LDA gives rhombohedral ordered NiZr₀.₅Ti₀.₅O₃ [R3] an electron effective mass of 2.48 m_e.
Measurements on unstrained Te (P3121) find a volume of 33.99 Å³/atom (diffraction). LDA predicts that trigonal Te [P3121] (+3.6% biaxial strain in the (0001) plane) has a volume of 32 Å³/atom.